c-In2O3(1 1 1) surface by r2SCAN+rVV10 → semilocal ionisation energy 6.94 eV, semilocal electron affinity 5.29 eV; vs observed: electron affinity 4.18 eV ((111) face, 300 K, photoemission); In2O3 (Ia-3): ionisation energy 8.15 eV
rhombohedral Bi2Te3 (R-3m) by r2SCAN+rVV10 → density 7.56 g/cm³, energy above competing phases -64 meV/atom, cohesive energy 2.77 eV/atom; vs observed: density 7.74 g/cm³ (hexagonal, 298 K), cohesive energy 2.34 eV per atom (heats of formation)